Calculated properties

Measurements on InGaZnO4 (R-3m) at ambient pressure find a band gap of 3.27 eV (powder, optical gap).
Task: estimate the GW (G0W0 from r²SCAN) result for InGaZnO₄ [R3m] (under an applied pressure of 10 GPa).
Answer: theoretical direct band gap 3.482 eV

Q: What does TM give for Mg4Au4Al3Ga [P-43m]?
A: The density of states within about 0.4 eV of the Fermi energy is 0.382 states/eV per atom.